Calculated properties

| formula | symmetry | case | theory | result | measured |
|---|---|---|---|---|---|
| Ba₂IrCuAl₄ | Amm2, no. 38 | biaxial ε∥ = -2.4%, (100) plane | r²SCAN | longest Ir–X distance (X = first-shell neighbor) 2.565 angstrom; strain along the (100) plane normal 1.611 % | - |
| ZnAl2SnO6 | R3 | - | MACE-MPA-0 (machine-learned potential) | formation energy -2.4 eV per atom | - |
| SnVS₂Se₂ | P3̄m1, no. 164 | - | LDA | polycrystalline Poisson's ratio ν (Hill average) 0.221 | - |
| CuMnZrS₄ | Imma, no. 74 | - | PET-OMat-S (machine-learned potential) | G_VRH 22.62 GPa; polycrystalline Young's modulus (Hill) 60.16 GPa; polycrystalline Poisson's ratio ν (Hill average) 0.330; speed of sound (longitudinal, polycrystalline) 4.605 km/s; polycrystalline transverse sound velocity 2.320 km/s; Debye characteristic temperature from elastic data 289.9 K | - |
| Cd₃Hg₂S₅ | Imm2, no. 44 | - | r²SCAN | hole conductivity effective mass (directional harmonic mean) 0.244 m0 | - |
| zinc-blende BeS | - | biaxial ε∥ = +0.75%, (111) plane | HSE06 | calculated E_gap 4.0 eV | unstrained BeS (F-43m): band gap = 5.5 eV |
| Zn₂PN₃ | Cmc2₁, no. 36 | uniaxially strained by +1.2% along [100] | HSE06 | lattice constant a 9.474 angstrom; b 5.443 angstrom; lattice parameter c 4.910 angstrom; density ρ 5.345 g/cc; average distance from each atom to its closest neighbor 1.758 angstrom; shortest P–X distance (X in the first shell) 1.610 angstrom | Zn2PN3 (Cmc21): a = 9.378, b = 5.477, c = 4.924 Å (powder X-ray diffraction, on the paper's own axes) |
| RbKOsO2F4 | Cm | at 16 GPa | PBEsol | V/N 12 Å³/atom | - |